Computed values

[DFT-r2SCAN] Rb2CaMgSb2 [P-4m2]: calculated E_g = 1.6 eV
[LAK] PbHg4Se2Te3 [R3m, #160] (remark: doubtful: it includes the strain energy of another functional's geometry): enthalpy of formation = -0.1 eV per atom
[DFT-HSE06] L12 Ni3Co [Pm-3m], +2.4% biaxial strain in the (001) plane, other dimensions held (remark: doubtful: the cells may be in different spin or electronic states, so their differences needn't come from the stated change; without LO-TO splitting): top zone-centre optical mode = 272 cm-1
[PET-OMat-S (machine-learned potential)] CdRuPdIn [F-43m], on the lattice of MgRuPdIn (remark: without LO-TO splitting): top zone-centre optical mode = 192 cm-1
[LAK] NbZn2Ga [P4/mmm], -2.25% uniaxial strain along [100], other dimensions held: density of states N(E) averaged over approximately E_F ± 0.2 eV = 0.188 states/eV per atom, Fermi-surface average of v_F = 8.273 10⁵ m/s
[AK13] tetragonal PbTiO3 [P4mm, #99], applied [100]–[001] shear of +1.2%: calculated E_g = 2.3 eV
[DFT-PBEsol] Na6OPo2 [P-3m1]: conduction-band effective mass = 0.11 m_0
[DFT-PBEsol] GaAlP2 [P-4m2, #115], ε_biax = +1% in the (001) plane: energy difference ΔE with respect to the unstrained lattice = 1.567 meV/atom, mean in-plane stress (negative in compression) = 1.292 GPa
[PET-OMat-S (machine-learned potential)] ZrTaMo2Ge2 [P4mm, #99] (remark: without LO-TO splitting): top zone-centre optical mode = 259 cm-1
[PET-OMat-S (machine-learned potential)] SnCoGe [F-43m]: isotropic shear modulus μ (Hill approximation) = 31.89 GPa, Young's modulus (Voigt–Reuss–Hill average) = 86.79 GPa, elastic constant C11 = 159.7 GPa, elastic constant C12 = 76.19 GPa, elastic constant C44 = 26.60 GPa, ν_H = 0.361
[HSE12s] chalcopyrite ZnSiP2 [I-42d], -1% uniaxial strain along [110]: calculated minimum vertical band gap = 2.038 eV, energy difference ΔE with respect to the unstrained lattice = 0.884 meV/atom, longitudinal stress in uniaxial tension (+) or compression (−) = -1.494 GPa [experimental value: unstrained ZnSiP2 (I-42d): smallest direct gap = 3.03 eV (80 K, thermoreflection)]
[PET-OMat-S (machine-learned potential)] stannite Cu2ZnSnS4, uniaxial strain ∥ [100]: +3%: energy difference ΔE with respect to the unstrained lattice = 2.840 meV/atom, longitudinal stress in uniaxial tension (+) or compression (−) = 1.523 GPa
[DD-RSH-CAM] InPS4 [I-4, #82], uniaxial strain ∥ [001]: +0.5%: calculated E_g = 4.0 eV [experimental value: unstrained InPS4 (I-4): band gap = 3.44 eV]
[PET-MAD-S 1.6+D3(BJ) (machine-learned potential)] AgNCO [P21/m, #11], uniaxial strain ∥ [100]: -3% (remark: without LO-TO splitting): top zone-centre optical mode = 2218 cm-1 [experimental value: unstrained AgNCO (P21/m): highest zone-centre phonon = 2152 cm⁻¹ (powder, FT-IR absorption)]
[MACE-MPA-0 (machine-learned potential)] RbKCaO2 [I4mm, #107]: enthalpy of formation = -1.4 eV per atom
[DFT-PBEsol] Li2Ga2S3Se [C2, #5]: conduction-band effective mass = 0.30 m_0
[DFT-r2SCAN] wurtzite-kesterite Cu2ZnSiS4, ε_biax = -1.2% in the (100) plane (remark: without LO-TO splitting): top zone-centre optical mode = 520 cm-1
[DFT-PBEsol] In4N2PAs [R3m, #160]: density of states N(E) averaged over approximately E_F ± 0.2 eV = 0.158 states/eV per atom
[r²SCAN+D3(BJ)-ATM] MgGa4O7 [C2/c, #15], under 6 GPa: ε_∞ (isotropic average) = 3.210, directionally averaged long-wavelength refractive index = 1.792
[DFT-r2SCAN] KNa3N4Cl2 [Cm, #8]: average volume per atom = 18 A^3/atom
[DFT-r2SCAN] CdPbAsSb [Cc, #9]: enthalpy of formation = 0.0 eV per atom
[DFT (LDA)] rock-salt ScP [Fm-3m]: density of states N(E) averaged over approximately E_F ± 0.4 eV = 0.146 states/eV per atom, isotropic shear modulus μ (Hill approximation) = 69.02 GPa, Young's modulus (Voigt–Reuss–Hill average) = 171.3 GPa, elastic constant C11 = 254.6 GPa, elastic constant C12 = 38.23 GPa, elastic constant C44 = 50.68 GPa
[PET-OMat-S (machine-learned potential)] VPd7 [Fm-3m, #225]: compression modulus = 191 GPa
[WC] HfZnIn2 [P4/mmm] (remark: doubtful): Fermi-surface average of v_F = 6.936 10⁵ m/s
[DFT-PBEsol] K2GeMoN4 [I-4]: θ_D from the mean sound velocity = 356.2 K
[DFT-HSE06] GaB2P2Sb [P3m1]: average volume per atom = 17 A^3/atom
[DFT-PBEsol] Hg3ZnS2Se2 [Cmm2]: compression modulus = 59 GPa
[PET-OMat-S (machine-learned potential)] cubic TiS2 [Fd-3m], +2.25% shear strain between [110] and [001]: lowest zone-center optical phonon frequency (negative if imaginary) = -79.00 cm-1
[SevenNet-l3i5 (machine-learned potential)] Cd8Al [I4/mmm, #139]: elastic constant C11 = 40.65 GPa, elastic constant C12 = 46.82 GPa, elastic constant C13 = 35.55 GPa, elastic constant C33 = 49.58 GPa, elastic constant C44 = -2.75 GPa
[AM05] BaSr2O3 [Immm] (remark: without LO-TO splitting): top zone-centre optical mode = 350 cm-1
[DFT-PBEsol] Pd5PtCu2 [I4/mmm]: density of states N(E) averaged over approximately E_F ± 0.4 eV = 1.290 states/eV per atom, isotropic shear modulus μ (Hill approximation) = 60.13 GPa, Young's modulus (Voigt–Reuss–Hill average) = 164.4 GPa, maximum zone-centre phonon frequency ω_max of the modelled cell = 239.5 cm-1, ΔH_mix relative to Pt3Cu (P4/mmm) and Pd3Cu (P4/mmm) = -7.741 meV/atom, ν_H = 0.367
[HSE06+D3(BJ)] 2Ha-TaSe2, +1.6% axial strain along [1-100] at fixed cross-section: density of states N(E) averaged over approximately E_F ± 0.2 eV = 0.645 states/eV per atom, energy difference ΔE with respect to the unstrained lattice = 2.924 meV/atom, longitudinal stress in uniaxial tension (+) or compression (−) = 2.827 GPa